nickel indium tin oxide NiIn₂SnO₆ (R3) by GGA-PBEsol -> formation energy -1.42 eV/atom
C₇H₆FN₃O₄S₂ (P1), under biaxial strain of +2.4% in the (001) plane, other dimensions fixed by HSE06+D3 (remark: doubtful) -> hole effective mass mh* harmonically averaged over directions 5.099 m_e
F6 Ni1 Sb1 (R-3), under 1.5 GPa by r²SCAN -> density of electronic states g(E) within roughly 0.2 eV on either side of the Fermi level 0.233 states/eV per atom, spin polarization near EF -79.18 %, maximum site-projected spin moment 1.657 μ_B
intermetallic FePd₈ (I4/mmm) by r²SCAN -> ρ_calc 11.36 g/cm^3, mean nearest-neighbour distance 2.707 Å, unit cell dimension a 8.259 Å, lattice constant c 3.887 Å, average of the 12 shortest interatomic distances from the Pd site 2.756 Å
CoPt7 (Fm-3m) by PBEsol+SOC -> density of electronic states g(E) within roughly 0.2 eV on either side of the Fermi level 1.543 states/eV per atom, maximum site-projected spin moment 2.037 μ_B, highest atom-resolved orbital moment mL in absolute value 0.043 μ_B
CrB-type ZrSi, uniaxial strain ε = -3% along [001] by HSE -> density of electronic states g(E) within roughly 0.2 eV on either side of the Fermi level 0.219 states/eV per atom, average band velocity magnitude at EF 5.898 10⁵ m/s, strain energy per atom 9.689 meV atom⁻¹, uniaxial stress (tension positive) -6.233 GPa
Al5GaN5As (P1), -2.4% biaxial strain in the (001) plane by r²SCAN -> theoretical VBM–CBM gap 1.56 eV
C4 Si1 Ta2 Ti1 (P3m1) by GGA-PBEsol -> C33 231.1 GPa, C44 58.21 GPa, Poisson's ratio (Voigt–Reuss–Hill average) 0.361, isotropic aggregate VP 5.951 km/s, speed of sound (shear waves, polycrystal) 2.772 km/s, Debye temperature derived from elastic moduli 398.4 K
Cd1 S1 Se2 Te3 Zn5 (Pm) by PET-OMat-S (machine-learned potential) -> atomic volume 26.9 A^3/atom
Ba1 C1 F1 (C2/m), [100], [010] shear strain component = +3% by r²SCAN -> strain energy per atom 1.303 meV atom⁻¹, stress in shear 0.636 GPa
intermetallic CoPt₄Cu₃ (P3m1) by EAM (force field) -> bulk elastic modulus 186 GPa
Ag3TaS3Te (R3m) by GGA-PBEsol -> ρ_calc 5.548 g/cm^3, mean nearest-neighbour distance 2.432 Å, unit cell dimension a 8.747 Å, lattice constant c 9.869 Å, average of the 6 shortest interatomic distances from the Ag site 2.712 Å
Ca3NiMnO6 (R-3c) by PBEsol+DMFT (remark: not the ground state) -> max. long-lived d moment (PM state) 2.929 μ_B, max. d-shell μ_inst 3.128 μ_B
C4Br4S3 (P-1), +1.5% biaxial strain in the (010) plane by r2SCAN+D3(BJ) (remark: doubtful) -> hole effective mass mh* harmonically averaged over directions 2.739 m_e
magnesium tin selenide MgSnSe₂ (P4/nmm) by SOGGA -> atomic volume 23.3 A^3/atom
KAuSe (Cmcm) by RPA@r2SCAN -> formation energy -0.80 eV/atom
lithium magnesium aluminum selenide LiMg₂AlSe₄ (I-4) by HSE12+SOC -> C13 37.38 GPa, C33 61.05 GPa, C44 25.87 GPa, Poisson's ratio (Voigt–Reuss–Hill average) 0.316, isotropic aggregate VP 4.607 km/s, speed of sound (shear waves, polycrystal) 2.388 km/s
monoclinic In₂Ge₂O₇ by vdW-DF-cx -> atomic volume 13.3 A^3/atom [lab value: volume = 12.73 Å³/atom (300 K, diffraction)]
Cu4 Ge1 Si3 Zr4 (Pm) by PET-OMat-S (machine-learned potential) -> bulk elastic modulus 141 GPa
Mg1 O10 P2 V2 (C2/m), uniaxial strain ε = -1% along [010] by r²SCAN -> atomic volume 11.5 A^3/atom
Al5 As1 P2 Sb2 (R3m), R3m site ordering, fraction of unlike pairs = 21% by r²SCAN -> formation energy -0.45 eV/atom
HfFe2Al (Fm-3m), +2% uniaxial strain along [110] by GGA-PBEsol -> atomic volume 13.3 A^3/atom
ordered AlAs₀.₈Sb₀.₂ (I-4) by HSE -> C33 109.8 GPa, C44 53.59 GPa, Poisson's ratio (Voigt–Reuss–Hill average) 0.256, Vickers hardness (empirical model) 6.311 GPa, isotropic aggregate VP 5.755 km/s, speed of sound (shear waves, polycrystal) 3.297 km/s
Au8 In2 Pb1 Sb4 Sn1 (Cmmm) by MACE-MPA-0 (machine-learned potential) -> atomic volume 24.3 A^3/atom
Rh1 S1 Si1 (P2₁/c) by GGA-PBEsol -> optical reflectivity at a wavelength of 589 nm 42.81 %, n at 589 nm 4.175, optical extinction coefficient at a wavelength of 589 nm 1.556, n at 193 nm 1.857, optical extinction coefficient at a wavelength of 193 nm 2.142
C10H6S2 (P-1), at 0.5 GPa by LDA -> conduction-band effective mass 1.51 m_e
C28 Cl14 O6 (P2₁/c) by HSEsol -> theoretical VBM–CBM gap 1.28 eV
P1 Sb2 Sc4 Se1 (P4/mmm) by LDA -> density of electronic states g(E) within roughly 0.2 eV on either side of the Fermi level 0.295 states/eV per atom
NbN (Fm-3m), on the lattice of HfN by r²SCAN -> bulk elastic modulus 228 GPa [lab value: unstrained NbN (Fm-3m): bulk modulus = 292 GPa (single crystal, from measured single-crystal elastic constants)]
lanthanum nickel oxide La₂Ni₂O₅ (C2/c) by r²SCAN -> theoretical VBM–CBM gap 0.57 eV
F1 Nb2 O7 Sb1 (Cmmm), under biaxial strain of +3% in the (001) plane, other dimensions fixed by GGA-PBEsol -> conduction-band effective mass 0.27 m_e
C3H9ISn (P21/m), at 1.5 GPa by HSE06+D3(BJ) -> atomic volume 11.5 A^3/atom